Computed values

MnTa2O6 (manganese tantalate) [C2/m, monoclinic] | DFT-PBE | maximum magnetic moment on an individual atom 4.08 μB | magnetization 0.00 T | energy change from FM to the most stable non-FM ordering -7 meV per magnetic atom
intermetallic GdAgAl [P-62m, hexagonal] | DFT-r2SCAN | maximum magnetic moment on an individual atom 7.23 μB | magnetization 1.38 T | modulus of the electron spin polarization P(E_F) 9 % | energy change from FM to the most stable non-FM ordering 24 meV per magnetic atom
BaAcSbO4 [I4mm, tetragonal] | DFT-r2SCAN | net spin moment 0.00 μB/atom
Pd6Ag2B (palladium silver boride) [P-3m1, trigonal] | DFT-r2SCAN | shear modulus 45 GPa | E 123 GPa
Na2V2OSe2 [I4/mmm, tetragonal] | r2SCAN+rVV10 | theoretical density 4.39 g/cm^3 | ΔE vs. competing phases -4 meV/atom | cohesive energy per atom 4.41 eV atom⁻¹
SmOsAl4Ge2 (samarium osmium aluminum germanide) [R-3m, rhombohedral] | DFT-r2SCAN | ΔE_f -0.49 eV atom⁻¹
(S2F3)(AsF6) [P21] | r2SCAN+D4 | net spin moment 0.00 μB/atom
ZrH3 (zirconium trihydride) [Fm-3m, cubic] | DFT-PBE | computed E_g 0.00 eV
Cs2AgTaS4 (cesium silver tantalum sulfide) [C2, monoclinic] | r2SCAN+rVV10 | net spin moment 0.00 μB/atom
Rb2CeBr4F2 [C2/m, monoclinic] | DFT-r2SCAN | theoretical density 3.67 g/cm^3 | ΔE vs. competing phases 63 meV/atom | cohesive energy per atom 3.89 eV atom⁻¹
Cs2RbK3Sb2 (cesium rubidium potassium antimonide) [P-4m2, tetragonal] | DFT-HSE06 | computed minimum direct band gap 1.57 eV
Ho2(BF4)3F3 [C2, monoclinic] | DFT-HSE06 (remark: 4f levels left out) | computed minimum direct band gap 9.79 eV
chalcostibite copper antimony disulfide [Pnma, orthorhombic] | r2SCANh | ΔE_f -0.34 eV atom⁻¹ [experimental value: formation enthalpy -126.9 kJ/mol (powder, 298 K, EMF with a Cu+ solid electrolyte)]
NdMnReO6 (neodymium manganese rhenium oxide) [Pna2_1, orthorhombic] | r2SCAN+U | mean atomic volume 12.5 A^3/atom
GdTaO4 [P2/c] | DFT-HSE06 | computed E_g 5.67 eV
Cr2S3 (chromium sesquisulfide) [C2/m, monoclinic] | DFT-r2SCAN | mean atomic volume 17.6 A^3/atom
Li2OH3F3 [Cmc2_1, orthorhombic] | DFT-PBE | theoretical density 1.77 g/cm^3 | ΔE vs. competing phases 21 meV/atom | cohesive energy per atom 3.86 eV atom⁻¹
CrTiO(PO4) [C2/c, monoclinic] | DFT-r2SCAN | maximum magnetic moment on an individual atom 3.01 μB | magnetization 0.39 T | energy change from FM to the most stable non-FM ordering 3 meV per magnetic atom
ThMn2H6 (thorium manganese hydride) [Imm2, orthorhombic] | DFT-r2SCAN | maximum magnetic moment on an individual atom 3.62 μB | magnetization 0.00 T | modulus of the electron spin polarization P(E_F) 0.0 % | energy change from FM to the most stable non-FM ordering -29 meV per magnetic atom
C14 NbFe2 | DFT-r2SCAN | mean atomic volume 13.7 A^3/atom
CsNiO2 [Cmcm] | DFT-r2SCAN | maximum magnetic moment on an individual atom 0.59 μB | magnetization 0.14 T | modulus of the electron spin polarization P(E_F) 100 % | energy change from FM to the most stable non-FM ordering 0.0 meV per magnetic atom
LiBe3AlO5 (lithium beryllium aluminum oxide) [P6_3mc, hexagonal] | DFT-r2SCAN | ΔE_f -2.96 eV atom⁻¹
Bi4MnTe4 (bismuth manganese telluride) [R-3m, rhombohedral] | r2SCAN+rVV10 | ΔE_f -0.26 eV atom⁻¹
PdCrS2 (palladium chromium sulfide) [R-3m, rhombohedral] | DFT-r2SCAN | maximum magnetic moment on an individual atom 2.51 μB | magnetization 0.00 T | modulus of the electron spin polarization P(E_F) 0.0 % | energy change from FM to the most stable non-FM ordering -40 meV per magnetic atom
O2H4SeBr2 [P1, triclinic] | r2SCAN+D4 | theoretical density 2.89 g/cm^3
La2MgCoO6 (lanthanum magnesium cobalt oxide) [R-3, rhombohedral], double counting: following, kelvin: 600 | PBEsol+DMFT at 600 K | proportion of states on the magnetic ions at that gap's poorer edge 71 %
orthorhombic lanthanum cuprate, double counting: following, kelvin: 600 | PBEsol+DMFT at 600 K | proportion of states on the magnetic ions at that gap's poorer edge 70 %
BaZn2Sb2 [P-3m1] | DFT-r2SCAN | ΔE_f -0.63 eV atom⁻¹
intermetallic NbFeBe4 [P-6m2, hexagonal] | DFT-r2SCAN | mean atomic volume 10.3 A^3/atom
RbLuO2 (rubidium lutetium oxide) [R-3m, rhombohedral] | DFT-r2SCAN | ΔE_f -2.94 eV atom⁻¹
KTl2AuO2 (potassium thallium gold oxide) [Pnnm, orthorhombic] | rev-vdW-DF2 | vacuum level difference across the freestanding monolayer 0.00 eV
Cr5MnB4 [P4/m] | DFT-PBE | maximum magnetic moment on an individual atom 1.52 μB | magnetization 0.00 T | modulus of the electron spin polarization P(E_F) 0.0 % | energy change from FM to the most stable non-FM ordering -59 meV per magnetic atom